We ran GGA-PBE on mercuric fluoride [P6<sub>3</sub>/mmc] and found that its average volume per atom is 14 Å³/atom. Experiment gives HgF2 (Fm-3m) a volume of 14.17 Å³/atom (diffraction).